Calculated properties

At the PBE+D3(BJ) level, RuBr3 [P63/mcm] shows a calculated band gap Eg of 0.00 eV. According to GW (G0W0@PBE), BInP2 [P-4m2, No. 115] (+3% biaxial strain parallel to (001)) has a calculated band gap Eg of 0.93 eV. According to DFT-PBEsol, a freestanding sheet of S2Se4Ta3 (using the Pt3Se4S2 cell parameters) has a calculated band gap Eg of 0.00 eV. According to DFT (LDA), InNbO2 [R-3m] has a calculated band gap Eg of 0.00 eV. At the HSE06@PBE level, Ca3Cl3P [Pm-3m, No. 221] shows a calculated band gap Eg of 2.87 eV. At the DFT-PBE level, PbTiO3 (lead titanium oxide) [Amm2, No. 38] shows a calculated band gap Eg of 2.17 eV. Measurements on CuBr (γ, F-43m) find a band gap of 2.91 eV (298 K, direct). According to GW (G0W0@PBEsol), CuBr (copper bromide) [P63/mmc, No. 194] has a calculated band gap Eg of 1.15 eV. Experiment gives BN (R3m) an optical gap of 5.95 eV (3-layer polytype, 8 K, micro-photoluminescence). According to DFT (LDA), r-BN has a calculated band gap Eg of 3.94 eV. According to DFT-r2SCAN, Pd3NiGe4 (palladium nickel germanide) [Pm, No. 6] (P = 5 GPa) has a calculated band gap Eg of 0.00 eV. At the DFT-PBEsol level, InGaAl4N6 (indium gallium aluminum nitride) [P3m1, No. 156] (+1.6% biaxial strain parallel to (11-20)) shows a calculated band gap Eg of 1.20 eV. Experiment gives Tl (hexagonal) a band gap of 0 eV (metallic, no gap). According to PBE+D3(BJ), bcc Tl has a calculated band gap Eg of 0.00 eV. At the HSE06@PBE level, Au2O3 (gold oxide) [Fdd2, No. 43] shows a calculated band gap Eg of 2.43 eV.